Simulation summary

formula  space group  method  result  observed
Al<sub>4</sub>In<sub>4</sub>Te<sub>2</sub>Se<sub>3</sub>S<sub>3</sub>  P3m1, #156  PBE+D3(BJ)  density 4.471 g/cm3; average nearest-neighbor distance 2.558 angstrom; lattice constant a 3.888 angstrom; lattice parameter c 32.78 angstrom; mean bond length at the In site for 4-fold coordination 2.636 angstrom; mean bond length at the Al site for 4-fold coordination 2.543 angstrom  -
K<sub>4</sub>AgAuAs<sub>2</sub>  C2/m, #12  PBEsol  density 4.403 g/cm3; average nearest-neighbor distance 2.935 angstrom; lattice constant a 7.709 angstrom; b lattice parameter 9.929 angstrom; lattice parameter c 6.022 angstrom; cell angle beta (conventional cell) 90.46 degrees  -
HfTi<sub>2</sub>SnO<sub>8</sub>  Imm2, #44  r2SCAN  density 6.332 g/cm3; average nearest-neighbor distance 1.973 angstrom; lattice constant a 6.630 angstrom; b lattice parameter 6.675 angstrom; lattice parameter c 6.173 angstrom; mean bond length at the Ti site for 6-fold coordination 1.981 angstrom  -
TaTiNb<sub>2</sub>O<sub>8</sub>  Pmmm, #47  r2SCAN  density 6.496 g/cm3; average nearest-neighbor distance 2.001 angstrom; lattice constant a 2.966 angstrom; b lattice parameter 6.809 angstrom; lattice parameter c 6.867 angstrom; mean bond length at the Nb site for 6-fold coordination 2.050 angstrom  -
Al<sub>3</sub>BP<sub>4</sub>  P-43m, #215  r2SCAN  density 2.463 g/cm3; average nearest-neighbor distance 2.174 angstrom; lattice constant a 5.258 angstrom; mean bond length at the B site for 4-fold coordination 2.066 angstrom; mean bond length at the Al site for 4-fold coordination 2.356 angstrom  -
SiGe5N8  R-3m  PBE  density 6.011 g/cm3; average nearest-neighbor distance 1.925 angstrom; lattice constant a 5.818 angstrom; lattice parameter c 14.23 angstrom; mean bond length at the Ge site for 4-fold coordination 1.962 angstrom; mean bond length at the Si site for 4-fold coordination 1.933 angstrom  -
TaNb2Cr3N6  P31m  r2SCAN  density 7.034 g/cm3; average nearest-neighbor distance 1.938 angstrom; lattice constant a 5.460 angstrom; lattice parameter c 5.548 angstrom; mean bond length at the Nb site for 4-fold coordination 2.096 angstrom; mean bond length at the Ta site for 4-fold coordination 2.055 angstrom  -
Hf<sub>5</sub>N<sub>5</sub>S<sub>2</sub>  C2/m, #12  r2SCAN  density 9.984 g/cm3; average nearest-neighbor distance 2.224 angstrom; lattice constant a 10.86 angstrom; b lattice parameter 3.076 angstrom; lattice parameter c 10.88 angstrom; cell angle beta (conventional cell) 109.9 degrees  -
K2AgGaF6  Fm-3m  PBE  density 3.756 g/cm3; average nearest-neighbor distance 2.207 angstrom; lattice constant a 8.680 angstrom; mean bond length at the K site for 12-fold coordination 3.078 angstrom  -
Pb<sub>4</sub>TeSe<sub>3</sub>  Pm-3m, #221  r2SCAN  density 7.998 g/cm3; average nearest-neighbor distance 3.140 angstrom; lattice constant a 6.281 angstrom; mean bond length at the Te site for 6-fold coordination 3.140 angstrom; mean bond length at the Se site for 6-fold coordination 3.140 angstrom  -
Au<sub>4</sub>BrCl<sub>3</sub>  Imm2, #44  PBEsol  density 7.945 g/cm3; average nearest-neighbor distance 2.306 angstrom; lattice constant a 6.858 angstrom; b lattice parameter 6.939 angstrom; lattice parameter c 8.557 angstrom; mean bond length at the Cl site for 2-fold coordination 2.291 angstrom  -
AgAu<sub>4</sub>In<sub>5</sub>  Pm, #6  r2SCAN  density 11.21 g/cm3; average nearest-neighbor distance 2.794 angstrom; lattice constant a 6.837 angstrom; b lattice parameter 4.030 angstrom; lattice parameter c 8.314 angstrom; cell angle beta (conventional cell) 108.1 degrees  -
LaYRu<sub>6</sub>B<sub>4</sub>  P6/mmm, #191  r2SCAN  density 9.092 g/cm3; average nearest-neighbor distance 2.331 angstrom; lattice constant a 5.530 angstrom; lattice parameter c 6.052 angstrom; mean bond length at the La site for 20-fold coordination 3.157 angstrom; mean bond length at the Y site for 20-fold coordination 3.146 angstrom  -
HfZrGeSi<sub>3</sub>N<sub>8</sub>  Pm, #6  PBEsol  density 5.146 g/cm3; average nearest-neighbor distance 1.808 angstrom; lattice constant a 7.772 angstrom; b lattice parameter 3.100 angstrom; lattice parameter c 7.897 angstrom; cell angle beta (conventional cell) 114.0 degrees  -
vacancy-ordered double perovskite Rb2PtCl6  Fm-3m  PBEsol  density 3.981 g/cm3; average nearest-neighbor distance 2.581 angstrom; lattice constant a 9.884 angstrom; mean bond length at the Rb site for 12-fold coordination 3.498 angstrom  density = 3.94 g/cm³ (cubic, 291 K), a = 9.9 Å (K2PtCl6 type (J1_1))
Pb4Te3S  Pm-3m  PBEsol  density 8.178 g/cm3; average nearest-neighbor distance 3.160 angstrom; lattice constant a 6.321 angstrom; mean bond length at the S site for 6-fold coordination 3.160 angstrom; mean bond length at the Te site for 6-fold coordination 3.160 angstrom  -
Ta<sub>2</sub>W<sub>2</sub>O<sub>11</sub>  R-3m, #166  PBE+D3(BJ)  density 6.336 g/cm3; average nearest-neighbor distance 1.823 angstrom; lattice constant a 5.680 angstrom; mean bond length at the W site for 4-fold coordination 1.785 angstrom  -
Na3LiCl4  Pm-3m  r2SCAN  density 2.189 g/cm3; average nearest-neighbor distance 2.743 angstrom; lattice constant a 5.486 angstrom; mean bond length at the Na site for 6-fold coordination 2.743 angstrom; mean bond length at the Li site for 6-fold coordination 2.743 angstrom  -
Y4HfZrSi2O14  Cm  LDA  density 4.867 g/cm3; average nearest-neighbor distance 1.843 angstrom; lattice constant a 11.21 angstrom; b lattice parameter 9.052 angstrom; lattice parameter c 6.763 angstrom; cell angle beta (conventional cell) 115.8 degrees  -
HfSnSi<sub>2</sub>O<sub>8</sub>  P1, #1  PBE  density 3.333 g/cm3; average nearest-neighbor distance 1.734 angstrom; lattice constant a 5.322 angstrom; b lattice parameter 5.710 angstrom; lattice parameter c 7.893 angstrom; mean bond length at the Si site for 4-fold coordination 1.631 angstrom  -
Ga<sub>6</sub>As<sub>3</sub>PSb<sub>2</sub>  P1, #1  PBEsol  density 5.289 g/cm3; average nearest-neighbor distance 2.444 angstrom; lattice constant a 7.065 angstrom; b lattice parameter 7.066 angstrom; lattice parameter c 7.066 angstrom; mean bond length at the As site for 4-fold coordination 2.464 angstrom  -
Na<sub>2</sub>AgAl<sub>3</sub>O<sub>6</sub>  C2/m, #12  PBEsol  density 4.632 g/cm3; average nearest-neighbor distance 2.053 angstrom; lattice constant a 4.995 angstrom; b lattice parameter 8.651 angstrom; lattice parameter c 5.738 angstrom; cell angle beta (conventional cell) 106.9 degrees  -
HfSiO<sub>4</sub>  I4<sub>1</sub>md, #109  PBEsol  density 7.395 g/cm3; average nearest-neighbor distance 1.808 angstrom; lattice constant a 6.381 angstrom; lattice parameter c 5.968 angstrom; mean bond length at the Hf site for 6-fold coordination 2.050 angstrom  HfSiO4 (hafnon (zircon type), I41/amd): density = 6.97 g/cm³
In2Al2P3As  Cm  r2SCAN  density 3.983 g/cm3; average nearest-neighbor distance 2.432 angstrom; lattice constant a 13.42 angstrom; b lattice parameter 4.047 angstrom; lattice parameter c 7.040 angstrom; cell angle beta (conventional cell) 100.0 degrees  -
Sr<sub>3</sub>Ca<sub>3</sub>Nb<sub>2</sub>O<sub>8</sub>  Fmmm, #69  PBEsol  density 5.324 g/cm3; average nearest-neighbor distance 2.360 angstrom; lattice constant a 9.533 angstrom; b lattice parameter 9.545 angstrom; lattice parameter c 9.555 angstrom; mean bond length at the Ca site for 6-fold coordination 2.365 angstrom  -
Ti<sub>2</sub>ZrSe<sub>4</sub>Te<sub>2</sub>  C2/m, #12  r2SCAN+D3(BJ)  density 5.593 g/cm3; average nearest-neighbor distance 2.617 angstrom; lattice constant a 14.14 angstrom; b lattice parameter 3.689 angstrom; lattice parameter c 9.031 angstrom; cell angle beta (conventional cell) 107.2 degrees  -
Ti<sub>3</sub>VWSi<sub>3</sub>  P6<sub>3</sub>22, #182  r2SCAN  density 6.543 g/cm3; average nearest-neighbor distance 2.537 angstrom; lattice constant a 7.357 angstrom; lattice parameter c 5.009 angstrom; mean bond length at the V site for 8-fold coordination 2.563 angstrom; mean bond length at the W site for 8-fold coordination 2.563 angstrom  -
Sc<sub>3</sub>AlN<sub>4</sub>  Pm-3m, #221  PBEsol  density 4.280 g/cm3; average nearest-neighbor distance 2.194 angstrom; lattice constant a 4.389 angstrom; mean bond length at the Sc site for 6-fold coordination 2.194 angstrom; mean bond length at the Al site for 6-fold coordination 2.194 angstrom  -
Cd<sub>6</sub>Te<sub>2</sub>S<sub>3</sub>Se  Cm, #8  PBEsol  density 5.409 g/cm3; average nearest-neighbor distance 2.595 angstrom; lattice constant a 15.94 angstrom; b lattice parameter 4.315 angstrom; lattice parameter c 10.23 angstrom; cell angle beta (conventional cell) 105.5 degrees  -
Tl<sub>3</sub>InS<sub>4</sub>  I422, #97  r2SCAN  density 6.717 g/cm3; average nearest-neighbor distance 2.774 angstrom; lattice constant a 7.851 angstrom; lattice parameter c 6.869 angstrom; mean bond length at the Tl site for 4-fold coordination 2.841 angstrom; mean bond length at the In site for 4-fold coordination 3.375 angstrom  -
AlCu  P4/mmm, #123  PBE  density 5.544 g/cm3; average nearest-neighbor distance 2.620 angstrom; mean bond length at the Cu site for 12-fold coordination 2.691 angstrom; mean bond length at the Al site for 12-fold coordination 2.691 angstrom  AlCu (body-centered orthorhombic): density = 5.13 g/cm³
YNiAl  P-62m, #189  PBE  density 5.289 g/cm3; average nearest-neighbor distance 2.694 angstrom; lattice constant a 6.974 angstrom; lattice parameter c 3.904 angstrom; mean bond length at the Ni site for 9-fold coordination 2.769 angstrom  a = 7.036, c = 3.839 Å (polycrystal, powder X-ray diffraction)